Calculated properties

At the r²SCAN level, ordered Zn$_{0.25}$Hg$_{0.75}$S$_{0.25}$Te$_{0.75}$ (Pmm2, no. 25) shows a cell volume per atom of 31.0 Å^3/atom.
At the PBEsol level, BaPbTiNbO6 (I4/mmm) shows a cell volume per atom of 12.8 Å^3/atom.
At the PBEsol level, Ga4SiC4 (P63mc) (+0.75% biaxial strain in the (0001) plane) shows a cell volume per atom of 12.0 Å^3/atom.
At the rev-vdW-DF2 level, ordered Bi$_2$Se$_{0.5}$S$_{0.5}$Te$_2$ (C2/m, no. 12) (C2/m ordering, 67% unlike pairs) shows a cell volume per atom of 32.4 Å^3/atom.
At the r2SCAN+D3(BJ) level, TiZrHfTe$_6$ (Cm, no. 8) shows a cell volume per atom of 29.6 Å^3/atom.
According to r²SCAN, Zr2IrRu3 (R-3m) (+0.75% biaxial strain in the (0001) plane) has a cell volume per atom of 16.6 Å^3/atom.
At the r²SCAN level, SnCd$_5$S$_5$Te (P3m1, no. 156) shows a cell volume per atom of 22.6 Å^3/atom.
At the PBEsol level, AgNiGe$_2$ (P2$_1$/m, no. 11) shows a cell volume per atom of 15.4 Å^3/atom.
At the PET-OMat-S (machine-learned potential) level, Pd3Co2In2 (C2/m) (+3% biaxial strain in the (100) plane) shows a cell volume per atom of 15.9 Å^3/atom.
At the PBEsol level, titanium monoselenide (Pnma, no. 62) (+0.8% strain applied along the [001] axis) shows a cell volume per atom of 16.9 Å^3/atom. Experimentally, unstrained TiSe (Pnma) has a volume of 17.56 Å³/atom (diffraction).
At the r2SCAN+D3(BJ) level, Hf$_3$Te$_2$ (I4/mmm, no. 139) shows a cell volume per atom of 24.6 Å^3/atom.
According to HSE06+D3, C6Al2Cl10N2S4 (P-1) (at 1 GPa) has a cell volume per atom of 21.1 Å^3/atom. As measured, C6Al2Cl10N2S4 (P-1) at ambient pressure has a volume of 22.63 Å³/atom (293 K, diffraction).
According to PET-OMat-S (machine-learned potential), double perovskite cesium sodium scandium chloride (Fm$\bar{3}$m, no. 225) has a cell volume per atom of 30.4 Å^3/atom.
According to r²SCAN, LiCu2F4 (Fd-3m) has a cell volume per atom of 11.3 Å^3/atom.
At the r²SCAN level, NiPt$_2$ (Immm, no. 71) (FM spin arrangement) shows a cell volume per atom of 14.0 Å^3/atom.
At the r2SCAN+D3(BJ) level, C$_2$H$_{18}$CdN$_2$O$_{12}$S$_2$ (P$\bar{1}$, no. 2) (P = 1 GPa) shows a cell volume per atom of 8.6 Å^3/atom. Experiment gives C2H18CdN2O12S2 (P-1) at ambient pressure a volume of 9.09 Å³/atom (293 K, diffraction).
According to r2SCAN+D3(BJ), C2H3InClN (P21/m) (at 0.5 GPa) has a cell volume per atom of 14.8 Å^3/atom.
At the r²SCAN level, ZnCd$_2$Se$_2$Te (P3m1, no. 156) shows a cell volume per atom of 28.8 Å^3/atom.
At the MS-PBEl level, Zr$_2$Pr$_2$O$_5$S$_2$ (I4/mmm, no. 139) shows a cell volume per atom of 17.7 Å^3/atom.
At the PBEsol0 level, ZnBeSeTe (R3m, no. 160) shows a cell volume per atom of 22.0 Å^3/atom.
According to SCAN, CrTi$_2$ (I4/mmm, no. 139) (+1.5% equibiaxial strain in (001)) has a cell volume per atom of 15.1 Å^3/atom.
At the PBEsol level, TiY$_3$N (Pm$\bar{3}$m, no. 221) shows a cell volume per atom of 21.5 Å^3/atom.
According to HSE06, PbSiP$_2$ (I$\bar{4}$2d, no. 122) has a cell volume per atom of 22.4 Å^3/atom.
At the MACE-MPA-0 (machine-learned potential) level, ZnGa3 (P4/mmm) (+1.5% uniaxial strain along [110]) (remark: doubtful: it relaxed to a cell whose proportions differ from the given one's by over 8%) shows a cell volume per atom of 18.0 Å^3/atom.